Calculated properties

Calculations on ordered AlP0.5As0.25Sb0.25 in Pmm2 (at a pressure of 4 GPa) with CHGNet 0.3.0+D3(BJ) (machine-learned potential) yield a volume of 21.3 Å³ per atom.
Calculations on low quartz (silicon dioxide) (+1.2% isotropic strain within the (0001) plane) with PBEsol yield a volume of 13.2 Å³ per atom. When unstrained SiO2 (P3221) is measured, the volume is 12.57 Å³/atom (diffraction).
Calculations on fluorite-type Si2Ni with revPBE yield a volume of 13.6 Å³ per atom. Experimentally, it has a volume of 13.17 Å³/atom (diffraction).
With PBE+D3(BJ), we obtain for AuBi2 in Fm-3m a volume of 28.3 Å³ per atom.